Computed values

Mo3WS7Se [P3m1], substitutional Cl impurity at the S site (Cl_S) (site 2 of 7), 1-in-28 replacement; PBE+D3(BJ); a 3.163 Å; unit cell dimension c 24.34 Å; average distance from the dopant site to its 3 nearest neighbors 2.509 Å; ΔV_atom/V_atom -0.267 %
AlIn5N2Sb4 [Pm]; r²SCAN; a 7.382 Å; lattice parameter b 4.163 Å; unit cell dimension c 10.27 Å; β (conventional cell) 90.70 deg
NbSiC2 [P3m1]; PBEsol; a 3.207 Å; unit cell dimension c 16.35 Å
Mg3ZnO4 [Pm-3m], Al substituting for Zn, 1 in 4; PBEsol; a 4.242 Å; average distance from the dopant site to its 6 nearest neighbors 1.950 Å; ΔV_atom/V_atom 0.955 %
CdZn3SeS2Te [Pmm2]; PBE; a 4.099 Å; lattice parameter b 4.123 Å; unit cell dimension c 11.68 Å; crystal density 4.874 g/cm^3; average nearest-neighbor distance 2.467 Å; average nearest-neighbor distance around Se (CN = 4) 2.571 Å
zinc-blende CdS [F-43m]; r²SCAN; a 5.883 Å; crystal density 4.712 g/cm^3; average nearest-neighbor distance 2.548 Å; closest atom–atom distance 2.548 Å; vs observed: a = 5.82 Å (zincblende, 300 K), density = 4.82 g/cm³ (cubic)
niobium tungsten boride NbW3B4 [Amm2]; PBE; a 6.210 Å; lattice parameter b 3.212 Å; unit cell dimension c 8.571 Å
Ti2SiGe [Pmmm], -1.2% biaxial strain in the (100) plane, indexed on the ordered cell; PBE; a 3.709 Å; lattice parameter b 3.745 Å; unit cell dimension c 4.393 Å
TiSe2O6 [P21/c]; PBE; a 4.894 Å; lattice parameter b 8.473 Å; unit cell dimension c 7.119 Å; vs observed: a = 4.741, b = 8.255, c = 6.755 Å (crystal structure determination, on the paper's own axes)
indium gallium nitride InGa2N3 [Cm]; PBEsol; a 17.10 Å; lattice parameter b 3.283 Å; unit cell dimension c 5.726 Å
Ti4Ge3Si5 [C2]; r²SCAN; a 4.870 Å; lattice parameter b 8.384 Å; unit cell dimension c 8.616 Å; β (conventional cell) 90.02 deg
BaSeS3 [P21/m]; PBEsol; a 5.743 Å; lattice parameter b 6.614 Å; unit cell dimension c 7.189 Å; crystal density 4.010 g/cm^3; average nearest-neighbor distance 2.411 Å; β (conventional cell) 108.6 deg
intermetallic WMoCuAl5 [P4/mmm], substitutional Cr impurity at the W site (Cr_W), 1-in-4 replacement; PBEsol; a 3.747 Å; unit cell dimension c 8.155 Å; average distance from the dopant site to its 12 nearest neighbors 2.754 Å; ΔV_atom/V_atom -0.724 %
magnesium zinc oxide MgZnO2 [P3m1], substitutional Fe impurity at the Zn site (Fe_Zn) (site 2 of 3), 11.1% Fe doping; PBEsol; a 3.231 Å; unit cell dimension c 15.79 Å; average distance from the dopant site to its 4 nearest neighbors 1.944 Å; ΔV_atom/V_atom 0.346 %
In2PAs [R-3m], substitutional Si impurity at the P site (Si_P), 1-in-7 replacement; PBE; a 3.983 Å; unit cell dimension c 19.77 Å; average distance from the dopant site to its 6 nearest neighbors 2.828 Å; ΔV_atom/V_atom 0.553 %
Si3C [R3m], substitutional Al impurity at the Si site (Al_Si) (next to 3 C), 1-in-21 replacement; r²SCAN; a 3.408 Å; unit cell dimension c 17.65 Å; average distance from the dopant site to its 3 nearest neighbors 2.150 Å; ΔV_atom/V_atom 0.799 %
barium iron arsenide BaFe2As2, (101) film, ca. 8 Å thick; PBE (remark: doubtful); a 3.972 Å; lattice parameter b 13.26 Å; average nearest-neighbor distance 2.489 Å; z_max − z_min of the atomic positions 5.699 Å
indium gallium telluride InGaTe2 [P63mc]; PBE+D3(BJ); a 4.177 Å; unit cell dimension c 17.13 Å; crystal density 5.643 g/cm^3; average nearest-neighbor distance 2.689 Å; mean spacing of neighbouring layers 8.565 Å
GeSSe [P3m1]; PBE+D3(BJ); a 3.509 Å; unit cell dimension c 5.820 Å; crystal density 4.915 g/cm^3; average nearest-neighbor distance 2.479 Å; mean spacing of neighbouring layers 5.820 Å; vs observed: GeSSe (β): density = 3.6 g/cm³ (phase obtained by shock compression)
scandium aluminum gallium nitride Sc3Al2GaN6 [R3]; r²SCAN; a 5.780 Å; unit cell dimension c 15.58 Å
defect chalcopyrite Ga2HgS4, substitutional Zn impurity at the Hg site (Zn_Hg), 1-in-5 replacement; PBE; a 5.581 Å; unit cell dimension c 10.45 Å; average distance from the dopant site to its 4 nearest neighbors 2.384 Å; ΔV_atom/V_atom -1.829 %
γ-Ge3N4 [Fd-3m], C substituting for N, 1 in 16; PBEsol; a 8.258 Å; average distance from the dopant site to its 4 nearest neighbors 1.988 Å; ΔV_atom/V_atom 0.973 %
W2SSeTe2 [P3m1], substitutional Br impurity at the Se site (Br_Se), 1-in-4 replacement; r2SCAN+D3(BJ); a 3.375 Å; unit cell dimension c 13.47 Å; average distance from the dopant site to its 3 nearest neighbors 2.632 Å; ΔV_atom/V_atom -0.151 %
yttrium scandium indium nitride Y3Sc2InN6 [P2/m], substitutional Ca impurity at the Sc site (Ca_Sc), 1-in-4 replacement; r²SCAN; a 5.852 Å; lattice parameter b 3.383 Å; unit cell dimension c 8.270 Å; average distance from the dopant site to its 6 nearest neighbors 2.478 Å; ΔV_atom/V_atom 2.101 %
CsNaF2 [R-3m]; PBE; a 3.806 Å; unit cell dimension c 19.24 Å; crystal density 4.002 g/cm^3; average nearest-neighbor distance 2.631 Å; closest atom–atom distance 2.526 Å
intermetallic RhCuAl4 [I422], substitutional Mn impurity at the Cu site (Mn_Cu), 1-in-4 replacement; PBEsol; a 5.969 Å; unit cell dimension c 5.040 Å; average distance from the dopant site to its 10 nearest neighbors 2.520 Å; ΔV_atom/V_atom 0.486 %
Li2GaPTe [P4/mmm], Se substituting for P, 1 in 5; PBEsol; a 3.613 Å; unit cell dimension c 7.606 Å; average distance from the dopant site to its 6 nearest neighbors 2.619 Å; ΔV_atom/V_atom 1.364 %
Al4GaAs3Sb2 [R3m]; r²SCAN; a 4.156 Å; unit cell dimension c 51.04 Å; crystal density 4.214 g/cm^3; average nearest-neighbor distance 2.501 Å; closest atom–atom distance 2.455 Å
cadmium fluoride CdF2 [I4/mmm], substitutional O impurity at the F site (O_F), 6.25% O doping, -1.2% biaxial strain in the (001) plane; PBEsol; a 3.761 Å; average distance from the dopant site to its 4 nearest neighbors 2.294 Å; ΔV_atom/V_atom 0.220 %
intermetallic CoPd, (11-20) film, ca. 8 Å thick; PBEsol; a 4.186 Å; lattice parameter b 4.595 Å; average nearest-neighbor distance 2.419 Å; z_max − z_min of the atomic positions 6.838 Å
intermetallic Li5Mg [P-6m2]; PBEsol; a 3.078 Å; unit cell dimension c 15.08 Å; crystal density 0.792 g/cm^3; average nearest-neighbor distance 3.069 Å; closest atom–atom distance 3.066 Å
SnSiO4 [Pmn21]; PBE; a 2.986 Å; lattice parameter b 9.185 Å; unit cell dimension c 4.474 Å; crystal density 5.706 g/cm^3; average nearest-neighbor distance 1.874 Å; closest atom–atom distance 1.785 Å